{"compound": "GaAl2N3", "space_group": "I-4m2, tetragonal", "method": "DFT (r2SCAN)", "length of lattice vector a [angstrom]": 3.124, "unit cell dimension c [angstrom]": 13.21, "volumetric mass density [g cm⁻³]": 4.269, "mean nearest-neighbour distance [angstrom]": 1.900, "shortest Al–neighbor distance in the first coordination shell [angstrom]": 1.889, "longest Al bond length in the first coordination shell [angstrom]": 1.897}
{"compound": "MgPt3", "space_group": "Fmmm, orthorhombic", "method": "DFT (r2SCAN)", "length of lattice vector a [angstrom]": 5.580, "length of lattice vector b [angstrom]": 5.576, "unit cell dimension c [angstrom]": 7.903, "volumetric mass density [g cm⁻³]": 16.47, "mean nearest-neighbour distance [angstrom]": 2.788, "average distance from Mg to its 12 nearest neighbors [angstrom]": 2.791}
{"compound": "V3Cr2W7", "space_group": "Immm, orthorhombic", "system": "(100) biaxial strain, ε = +3.6%", "method": "DFT (r2SCAN)", "length of lattice vector a [angstrom]": 4.191, "length of lattice vector b [angstrom]": 6.359, "unit cell dimension c [angstrom]": 13.47, "volumetric mass density [g cm⁻³]": 14.29, "mean nearest-neighbour distance [angstrom]": 2.621, "shortest Cr–neighbor distance in the first coordination shell [angstrom]": 2.617}
{"compound": "Mn2CoSn", "space_group": "F-43m, cubic", "system": "-2.4% [111] uniaxial strain", "method": "DFT (r2SCAN)", "length of lattice vector a [angstrom]": 6.180, "volumetric mass density [g cm⁻³]": 8.098, "mean nearest-neighbour distance [angstrom]": 2.602, "shortest Sn–neighbor distance in the first coordination shell [angstrom]": 2.630, "longest Sn bond length in the first coordination shell [angstrom]": 2.691, "mean ε_trans [%]": 0.598, "experimental value": "unstrained Mn2CoSn (F-43m): a = 6.059 Å (polycrystal, powder XRD)"}
{"compound": "tetragonal H4NI", "method": "HSE06+D3", "length of lattice vector a [angstrom]": 6.124, "unit cell dimension c [angstrom]": 4.414, "volumetric mass density [g cm⁻³]": 2.908, "mean nearest-neighbour distance [angstrom]": 1.293, "experimental value": "a = 4.315 Å (tetragonal CsCl type, below -42 C); H4NI (cubic, Fm-3m): density = 2.51 g/cm³ (294 K)"}
{"compound": "Mg2Zn3Se4Te", "space_group": "Imm2, orthorhombic", "method": "DFT (r2SCAN)", "length of lattice vector a [angstrom]": 4.139, "length of lattice vector b [angstrom]": 4.158, "unit cell dimension c [angstrom]": 29.44, "volumetric mass density [g cm⁻³]": 4.511, "mean nearest-neighbour distance [angstrom]": 2.519, "shortest Zn–neighbor distance in the first coordination shell [angstrom]": 2.478}
{"compound": "InAl4PAs4", "space_group": "R3m", "method": "DFT (r2SCAN)", "length of lattice vector a [angstrom]": 4.043, "unit cell dimension c [angstrom]": 49.65, "volumetric mass density [g cm⁻³]": 3.922, "mean nearest-neighbour distance [angstrom]": 2.448}
{"compound": "Pt3Au2Cu", "space_group": "P-3m1", "system": "-1.5% uniaxial strain along [1-100]", "method": "DFT (r2SCAN)", "length of lattice vector a [angstrom]": 2.760, "unit cell dimension c [angstrom]": 13.84, "volumetric mass density [g cm⁻³]": 18.77, "mean nearest-neighbour distance [angstrom]": 2.688, "shortest Cu–neighbor distance in the first coordination shell [angstrom]": 2.615, "longest Cu bond length in the first coordination shell [angstrom]": 2.804}
{"compound": "LiTiNO", "space_group": "Pmmn, orthorhombic", "method": "hybrid DFT (HSE06)", "length of lattice vector a [angstrom]": 2.953, "length of lattice vector b [angstrom]": 4.042, "unit cell dimension c [angstrom]": 6.040, "volumetric mass density [g cm⁻³]": 3.907, "mean nearest-neighbour distance [angstrom]": 2.007}
{"compound": "KCaAs", "space_group": "P4/nmm, tetragonal", "method": "DFT (r2SCAN)", "length of lattice vector a [angstrom]": 5.104, "unit cell dimension c [angstrom]": 7.673, "volumetric mass density [g cm⁻³]": 2.560, "mean nearest-neighbour distance [angstrom]": 3.069, "average distance from As to its 5 nearest neighbors [angstrom]": 3.021}
{"compound": "Cu2InGaS4", "space_group": "I-4, tetragonal", "method": "hybrid DFT (HSE06)", "length of lattice vector a [angstrom]": 5.455, "unit cell dimension c [angstrom]": 10.87, "volumetric mass density [g cm⁻³]": 4.515, "mean nearest-neighbour distance [angstrom]": 2.330, "shortest In–neighbor distance in the first coordination shell [angstrom]": 2.471, "longest In bond length in the first coordination shell [angstrom]": 2.471}
{"compound": "ordered MoAs0.5P0.5", "space_group": "Pmc21, orthorhombic", "method": "DFT (r2SCAN)", "length of lattice vector a [angstrom]": 3.317, "length of lattice vector b [angstrom]": 6.331, "unit cell dimension c [angstrom]": 5.873, "volumetric mass density [g cm⁻³]": 8.017, "mean nearest-neighbour distance [angstrom]": 2.482}
{"compound": "TiPtSSe3", "space_group": "Pm, monoclinic", "method": "r2SCAN+D3(BJ)", "length of lattice vector a [angstrom]": 5.885, "length of lattice vector b [angstrom]": 3.583, "unit cell dimension c [angstrom]": 5.956, "volumetric mass density [g cm⁻³]": 6.769, "mean nearest-neighbour distance [angstrom]": 2.423, "interaxial angle β in the conventional cell [deg]": 90.43}
{"compound": "Cu2HgSiSe4", "space_group": "I-42m, tetragonal", "method": "DFT (r2SCAN)", "length of lattice vector a [angstrom]": 5.754, "unit cell dimension c [angstrom]": 10.88, "volumetric mass density [g cm⁻³]": 6.192, "mean nearest-neighbour distance [angstrom]": 2.381, "experimental value": "Cu2HgSiSe4 (wurtz-stannite, Pmn21): density = 6.248 g/cm³ (300 K, X-ray)"}
{"compound": "Ta2Nb3CN4", "space_group": "P-6m2, hexagonal", "method": "DFT-PBEsol", "length of lattice vector a [angstrom]": 2.950, "unit cell dimension c [angstrom]": 14.28, "volumetric mass density [g cm⁻³]": 10.94, "mean nearest-neighbour distance [angstrom]": 2.213}
{"compound": "AgMn2InTe4", "space_group": "I-42m, tetragonal", "system": "(001) biaxial strain, ε = -0.75%", "method": "hybrid DFT (HSE06)", "length of lattice vector a [angstrom]": 6.420, "unit cell dimension c [angstrom]": 12.85, "volumetric mass density [g cm⁻³]": 5.287, "mean nearest-neighbour distance [angstrom]": 2.769, "shortest In–neighbor distance in the first coordination shell [angstrom]": 2.802, "longest In bond length in the first coordination shell [angstrom]": 2.802}